| Crystal | Space group | System | Theory | Remark | Result | experimental value |
|---|---|---|---|---|---|---|
| MgZn<sub>2</sub>In<sub>2</sub>O<sub>6</sub> | #160 | +2.4% biaxial strain in the (0001) plane | TPSS | doubtful | hole mass (harmonic mean over directions) 2.786 m_e | - |
| InGaAs<sub>2</sub> | #156 | -0.5% biaxial strain in the (0001) plane | revTPSS | - | volume 25.5 Å³ per atom | - |
| SrHfBi<sub>2</sub>Sb<sub>4</sub> | #123 | +2% biaxial strain in the (001) plane | GGA-PBE | doubtful | density of states at the Fermi level 0.568 states/eV per atom | - |
| Nb<sub>2</sub>Zr<sub>3</sub>Al | #155 | - | GGA-PBE | - | calculated band gap 0.00 eV | - |
| calcium fluoride (CaF<sub>2</sub>) | #136 | +3.6% biaxial strain in the (001) plane | GGA-PBE | - | volume 17.2 Å³ per atom | unstrained CaF2 (Fm-3m): volume 13.59 Å³/atom (diffraction) |
| Ba2ScNbO6 | Pmm2 | +1.2% biaxial strain in the (010) plane | GGA-PBE | doubtful | hole mass (harmonic mean over directions) 1.663 m_e | - |
| GeSi<sub>3</sub> | #160 | +1.5% biaxial strain in the (0001) plane | GFN1-xTB (tight binding) | - | lowest optical phonon at the zone centre (negative if imaginary) 79.59 cm⁻¹ | - |
| CoVOF<sub>5</sub> | #144 | - | PBE+U | - | lattice constant a 5.316 Å; lattice constant c 13.40 Å | - |
| tetragonal barium titanate | #99 | +0.5% uniaxial strain along [001] | rigid-ion Morse (force field) | doubtful | volume 12.8 Å³ per atom | unstrained BaTiO3 (P4mm): volume 12.81 Å³/atom (298 K, diffraction) |
| tetragonal lead titanate | #99 | -1% biaxial strain in the (001) plane | GGA-PBEsol | - | volume 12.8 Å³ per atom | unstrained PbTiO3 (P4mm): volume 12.67 Å³/atom (158 K, diffraction) |
| Mo2SeTe3 | P3m1 | +0.75% biaxial strain in the (0001) plane | rev-vdW-DF2 | - | lattice constant a 3.502 Å; lattice constant c 13.74 Å; density 7.439 g/cm³; mean distance to the nearest neighbour 2.677 Å; shortest distance from Mo to its first shell of neighbours 2.575 Å; longest distance from Mo to its first shell of neighbours 2.735 Å | - |
| Zn<sub>4</sub>Te<sub>3</sub>S | #8 | +3% uniaxial strain along [010], other dimensions held | GGA-PBEsol | - | mean distance to the nearest neighbour 2.500 Å; shortest distance from S to its first shell of neighbours 2.377 Å; longest distance from S to its first shell of neighbours 2.492 Å | - |
| SnGe<sub>3</sub>Te<sub>4</sub> | #166 | - | GGA-PBEsol | - | formation energy -0.13 eV per atom | - |
| Ta2SiGe3 | Amm2 | - | PBE+SOC | doubtful: it includes the strain energy of another functional's geometry | formation energy -0.22 eV per atom | - |
| MoTe2 | - | sheet, +2.4% biaxial strain in its plane | GGA-PBE | without LO-TO splitting | highest zone-center phonon 281 cm⁻¹ | - |
| Ta<sub>7</sub>NbC<sub>8</sub> | #12 | -1% biaxial strain in the (001) plane | GGA-PBE | - | longest distance from Nb to its first shell of neighbours 2.250 Å; strain normal to the (001) plane 0.689 % | - |
| Ge<sub>2</sub>SeTe | - | freestanding sheet, +6% biaxial strain in its plane | LDA | - | electron affinity 4.24 eV | - |
| ReMoO6 | P4/nmm | - | GGA-PBEsol | - | density of states within about 0.4 eV of the Fermi level 0.169 states/eV per atom | - |
| Pt<sub>2</sub>SnSi | #31 | +2% biaxial strain in the (001) plane | GGA-PBEsol | doubtful | energy relative to the unstrained cell 8.739 meV/atom | - |
| LiInFe<sub>4</sub>O<sub>8</sub> | #216 | - | GGA-PBE | not the ground state; doubtful: the average over energy may be far from the value at the Fermi level itself, and can even change the other way | density of states within about 0.4 eV of the Fermi level 0.784 states/eV per atom; spin polarisation near the Fermi level -0.36 % | - |
| InAlZnO<sub>4</sub> | #160 | - | MACE-MPA-0 (machine-learned potential) | - | volume 11.6 Å³ per atom | - |
| Pb3GeSSe2Te | - | sheet, +0.75% uniaxial strain along a shortest lattice vector | GLLB-SC | - | hole mass (harmonic mean over directions) 0.276 m_e | - |
| wurtzite BeTe | P63mc | - | GGA-PBEsol | - | lattice constant a 3.950 Å; lattice constant c 6.523 Å; density 5.148 g/cm³; mean distance to the nearest neighbour 2.425 Å; shortest distance from Be to another atom 2.425 Å | BeTe (zincblende, F-43m): density 5.09 g/cm³ (calculated (X-ray) density) |
| Ga2Al2PAs3 | Cm | - | GGA-PBEsol | - | formation energy -0.39 eV per atom | - |